Calculated properties

[PET-OMat-S (machine-learned potential)] Al2TaC2 (C2/c): bulk modulus K = 138 GPa
[DFT (r2SCAN)] Cu3Au-type NbIr3: V/N = 14.8 Å3/atom; vs expt.: volume = 14.72 Å³/atom (diffraction)
[MVS] Fe5Co2Pt (R3m), +4.5% isotropic strain within the (0001) plane: total magnetic moment per atom = 2.39 μ_B/atom
[DFT (LDA)] Fe2In (P-3m1): V/N = 13.5 Å3/atom
[MS2] BaAuO2 (Cmmm) (remark: doubtful: it includes the strain energy of another functional's geometry): enthalpy of formation = -1.47 eV atom⁻¹
[DFT (r2SCAN)] Cs4TaV3N8 (P-4m2): D_calc = 5.343 g cm⁻³, mean distance to the closest neighbouring atom = 2.220 angstrom, cell length a = 5.985 angstrom, unit cell dimension c = 8.482 angstrom, average of the 4 shortest interatomic distances from the V site = 1.804 angstrom
[hybrid DFT (HSE06)] BaPtIrSi2 (I-4m2): electronic density of states near the Fermi level (within about 0.2 eV) = 0.297 states/eV per atom
[DFT (r2SCAN)] ZnPb4S4Se (R3m): electron band mass = 0.28 m₀
[DFT (r2SCAN)] CoNi2Cu3Sn6 (P3m1): calculated E_gap = 0.00 eV
[HSE06+D3(BJ)] Zr3STe5 (P3m1): calculated E_gap = 0.00 eV
[MACE-MPA-0 (machine-learned potential)] BaCaAsH (P63mc): bulk modulus K = 32 GPa
[r²SCANh] Al7PSb6 (I-4m2), +1% axial strain in the [100] direction: calculated lowest direct bandgap = 1.561 eV